{"formula": "Mg5ZnSe3Te3", "sg": "P3m1", "case": "+0.75% biaxial strain in the (11-20) plane", "xc": "hybrid DFT (HSE06)", "computed bandgap [eV]": 2.44}
{"formula": "CdRb4As2", "sg": "R-3m, #166", "case": "fixed K4CdAs2 cell", "xc": "hybrid DFT (HSE06)", "computed bandgap [eV]": 1.25}
{"formula": "skippenite (Bi2Se2Te)", "sg": "R-3m", "case": "+3.6% uniaxial strain along [0001]", "xc": "HSEsol", "computed bandgap [eV]": 1.43, "measured": "unstrained Bi2Se2Te (alloy, R-3m): band gap 0.25 eV (ARPES at 10-80 K)"}
{"formula": "AlIn4N4As", "sg": "R3m, #160", "case": "uniaxial strain ε = -1.2% along [0001]", "xc": "hybrid DFT (HSE06)", "computed bandgap [eV]": 0.00}
{"formula": "MgPd5Al4", "sg": "P4/mmm", "case": "-1% biaxial strain in the (100) plane", "xc": "hybrid DFT (HSE06)", "computed bandgap [eV]": 0.00}
{"formula": "carbon ditelluride", "sg": "Pbcn, #60", "case": "at 0.5 gigapascals", "xc": "GW (G₀W₀@HSE06)", "computed bandgap [eV]": 1.70}
{"formula": "NiTi4Hf2Sb", "sg": "Pm, #6", "case": "-0.8% (100) biaxial strain", "xc": "HSE12s", "computed bandgap [eV]": 0.00}
{"formula": "La2TiN2Te2", "sg": "I4/mmm", "xc": "hybrid DFT (HSE06)", "computed bandgap [eV]": 0.47}
{"formula": "TaWCo3Cu", "sg": "R3m", "xc": "hybrid DFT (HSE06)", "computed bandgap [eV]": 0.00}
{"formula": "BiAl2Rb2AsH2", "sg": "Pm, #6", "xc": "hybrid DFT (HSE06)", "computed bandgap [eV]": 1.87}
{"formula": "SnCaBaO4", "sg": "Cmc21, #36", "xc": "hybrid DFT (HSE06)", "computed bandgap [eV]": 4.25}
{"formula": "Hf2SnS5Te", "sg": "P3m1", "case": "+1.5% biaxial strain in the (0001) plane", "xc": "HSE06+D3(BJ)", "computed bandgap [eV]": 0.00}
{"formula": "AlB2-type tantalum diboride", "sg": "P6/mmm, #191", "case": "uniaxial strain ε = +2.4% along [11-20]", "xc": "DFT (LDA)", "computed bandgap [eV]": 0.00, "measured": "unstrained TaB2 (P6/mmm): band gap 0 eV (metallic, no gap)"}
{"formula": "TiNbRu2Co2", "sg": "Imm2", "case": "+2.25% biaxial strain in the (010) plane", "xc": "MS-PBEl", "computed bandgap [eV]": 0.00}
{"formula": "Cs2SiF6", "sg": "Fm-3m", "xc": "DFT (LDA)", "computed bandgap [eV]": 6.93}
{"formula": "Bi3InTe6", "sg": "R3m", "xc": "r2SCAN+rVV10", "computed bandgap [eV]": 0.26}
{"formula": "RbTe3", "sg": "C2/m, #12", "case": "fixed KTe3 cell", "xc": "hybrid DFT (HSE06)", "computed bandgap [eV]": 0.00}
{"formula": "AuS2TaO7", "sg": "Cmcm", "xc": "GW (G₀W₀@PBE)", "computed bandgap [eV]": 3.12}
{"formula": "PdPtBa2Ge4", "sg": "Amm2, #38", "xc": "DFT (r2SCAN)", "computed bandgap [eV]": 0.00}
{"formula": "Ti2WTa3C6", "sg": "P-3m1, #164", "xc": "MS1", "computed bandgap [eV]": 0.00}
{"formula": "CdNiLa2O6", "sg": "R-3, #148", "case": "R-3 ordered phase, 57% dissimilar pairs", "xc": "PBE0", "computed bandgap [eV]": 3.13}
{"formula": "Ni2La3C6", "sg": "I4/mmm, #139", "xc": "DFT (LDA)", "computed bandgap [eV]": 0.00}
{"formula": "MoV8Nb", "sg": "C2/m, #12", "xc": "DFT (r2SCAN)", "computed bandgap [eV]": 0.00}
{"formula": "PdHf5", "sg": "Cmmm, #65", "case": "uniaxial strain ε = +1% along [100]", "xc": "DFT-PBEsol", "computed bandgap [eV]": 0.00}
{"formula": "Ta", "sg": "Im-3m", "xc": "LAK", "computed bandgap [eV]": 0.00, "measured": "band gap 0 eV (a metal, no gap)"}
{"formula": "C10H14O4Pt", "sg": "P-1, #2", "case": "at 2 gigapascals", "xc": "HISS", "computed bandgap [eV]": 3.94}
{"formula": "hafnium disulfide", "sg": "P63/mmc, #194", "xc": "HSEsol", "computed bandgap [eV]": 0.99, "measured": "HfS2 (1T, CdI2-type, P-3m1): band gap 1.99 eV (300 K, optical absorption)"}
{"formula": "Sn4CuInNi2", "sg": "P-3m1, #164", "case": "fixed Ni2PdCuSn4 cell", "xc": "v2-sregTM", "computed bandgap [eV]": 0.00}
{"formula": "Ga2Rh2ZrHfMg2", "sg": "P-4m2, #115", "case": "P-4m2 ordered phase, 33% dissimilar pairs", "xc": "hybrid DFT (HSE06)", "computed bandgap [eV]": 0.00}
{"formula": "Ta2Te3", "sg": "C2/m, #12", "xc": "r2SCAN+D3(BJ)", "computed bandgap [eV]": 0.00}
{"formula": "ZrFeGa5", "sg": "P4/mmm", "xc": "PBEsol+DMFT", "computed bandgap [eV]": 0.00}
{"formula": "TlBa2SbO6", "sg": "Fm-3m, #225", "case": "-3% (001) biaxial strain", "xc": "PBEsol+D3", "remark": "doubtful: the gap is so narrow that the bands may be crossed or inverted", "computed bandgap [eV]": 0.03}